Compound & Symmetry & Theory & V/N [Å^3/atom] & lab value \\
\hline
NiIr$_2$Se$_5$ & Cmcm, #63 & r2SCAN+rVV10 & 20.9 & - \\
Pu$_2$TiF$_8$ & C2/m, #12 & r2SCAN+U & 15.2 & - \\
TlGeAsO$_6$ & P312, #149 & DFT-r2SCAN & 11.1 & - \\
Fe2P-type palladium silicide & - & DFT-r2SCAN & 14.1 & volume = 13.94 Å³/atom (diffraction) \\